First-principles data

[SevenNet-0 (machine-learned potential)] orthorhombic As1 Nb1 P1 Ta1 (Imm2, #44), -2.4% biaxial strain in the (010) plane: volume = 16.7 Å³ per atom
[GGA-PBEsol] monoclinic Ge1 Si7 (Pm, #6), +2.4% uniaxial strain along [001]: volume = 20.7 Å³ per atom
[MACE-MPA-0 (machine-learned potential)] Sr4MgTi3O10 (Cm): volume = 14.4 Å³ per atom
[PET-OMAD-S (machine-learned potential)] tetragonal Ir2 Pd1 (I4/mmm, #139): volume = 14.2 Å³ per atom
[GGA-PBEsol] trigonal Cu1 Ni1 Sn1 (P3m1, #156): volume = 16.2 Å³ per atom
[GGA-PBEsol] MoNbN2 (I41/amd): volume = 10.2 Å³ per atom
[PET-MAD-S 1.6 (machine-learned potential)] rhombohedral B1 In1 P2 (R3m, #160), +2% biaxial strain in the (0001) plane: volume = 18.7 Å³ per atom
[PET-OMat-S (machine-learned potential)] low cristobalite (SiO2): volume = 15.3 Å³ per atom [lab value: volume = 14.11 Å³/atom (10 K, diffraction)]
[SevenNet-l3i5 (machine-learned potential)] hexagonal Ga1 Ni6 Sn1 (P-6m2, #187), +1.2% biaxial strain in the (0001) plane: volume = 12.4 Å³ per atom
[GGA-PBEsol] trigonal Ga2 N3 Sc1 (P3m1, #156): volume = 12.3 Å³ per atom
[GGA-PBEsol] NaCl-type ScSe, +0.8% uniaxial strain along [111]: volume = 19.7 Å³ per atom [lab value: unstrained ScSe (Fm-3m): volume = 20.09 Å³/atom (diffraction)]
[rigid-ion Morse (force field)] tetragonal Ge1 O4 Zr1 (P-4m2, #115): volume = 10.9 Å³ per atom [lab value: Ge1 O4 Zr1 (I41/a): volume = 10.41 Å³/atom (diffraction)]
[GGA-PBE] trigonal Al2 As2 Ga1 N1 (P3m1, #156): volume = 19.5 Å³ per atom
[GFN1-xTB (tight binding)] monoclinic Al3 Ga1 In2 P6 (Cm, #8): volume = 23.0 Å³ per atom
[LDA] Hg4TeO7 (F-43m): volume = 16.6 Å³ per atom
[GGA-PBEsol] rhombohedral Al1 Ga2 O6 Sc1 (R3, #146): volume = 9.9 Å³ per atom
[GFN1-xTB (tight binding)] Ag (I4/mmm): volume = 19.1 Å³ per atom [lab value: Ag (Fm-3m): volume = 17.06 Å³/atom (diffraction)]
[r²SCAN] cubic K2 Nb1 O6 V1 (Fm-3m, #225): volume = 11.8 Å³ per atom
[LDA] tetragonal B1 In1 N2 (P-4m2, #115), +1% uniaxial strain along [110]: volume = 9.8 Å³ per atom
[GGA-PBEsol] HfTi3 (Imm2), -2.4% uniaxial strain along [100]: volume = 17.8 Å³ per atom
[GGA-PBEsol] hexagonal P1 W1 (P-6m2, #187): volume = 14.2 Å³ per atom [lab value: P1 W1 (Pnma): volume = 14.39 Å³/atom (diffraction)]
[PET-MAD-S 1.6 (machine-learned potential)] monoclinic S1 Se8 Te1 Zn10 (Cm, #8), -3% biaxial strain in the (001) plane: volume = 22.1 Å³ per atom
[MACE-MPA-0+D3(BJ) (machine-learned potential)] diaspore (HAlO2) (Pnma, #62): volume = 7.4 Å³ per atom [lab value: volume = 7.38 Å³/atom (diffraction)]
[r²SCAN+D3(BJ)] trigonal Al1 As3 Ga1 In1 (P3m1, #156): volume = 24.3 Å³ per atom